Computed values

At the HSE06 level, a sheet of MnSeTe (two layers, parallel, Se over Se) shows a density of states within about 0.2 eV of the Fermi level of 0.289 states/eV per atom, a spin polarisation near the Fermi level of 76.10 % and a largest spin moment on one atom of 3.900 μB.

According to PET-OMAD-S (machine-learned potential), Pb3SnSe2S2 (Pmm2) (2 + 2 superlattice) has a volume of 26.7 Å³ per atom.

According to PBEsol, triclinic Pb3 S1 Se1 Sn3 Te4 (P1) (2 + 2 superlattice) has a volume of 30.3 Å³ per atom.

According to r2SCAN, PdAu2Se (Cmcm) has a density of states within about 0.4 eV of the Fermi level of 0.340 states/eV per atom.

According to LDA, rhombohedral Al1 Au1 Cu1 Sc4 Zn1 (R3m) (1 + 1 superlattice) has a calculated band gap of 0.00 eV.

According to PET-OMat-S (machine-learned potential), Nb2IrPtSi2 (P21/c) (2 + 2 superlattice) has a volume of 15.2 Å³ per atom.

According to PET-OMat-S (machine-learned potential), tetragonal Cd1 Co2 In2 Mg1 Ni2 (P$\bar{4}$m2) (1 + 1 superlattice) has a formation energy of 0.03 eV per atom.

At the SevenNet-0 (machine-learned potential) level, orthorhombic Nb1 Pt2 (Immm) shows a volume of 16.3 Å³ per atom. As measured, it has a volume of 15.60 Å³/atom (diffraction).

According to GAM, monoclinic Ga1 Ge1 Sc1 Te1 (P2/m) (1 + 1 superlattice) has a density of states within about 0.4 eV of the Fermi level of 0.458 states/eV per atom.

At the r2SCAN+D3(BJ)-ATM level, hexagonal Al1 Sc1 Te2 (P$\bar{6}$m2) (2 + 2 superlattice) shows a volume of 26.0 Å³ per atom.

According to r2SCAN-L, antiperovskite Lu$_{3}$AlC has a density of states within about 0.4 eV of the Fermi level of 0.264 states/eV per atom.

According to vdW-DF2, rhombohedral Hf2 In1 N1 (R$\bar{3}$m) has a calculated band gap of 0.00 eV.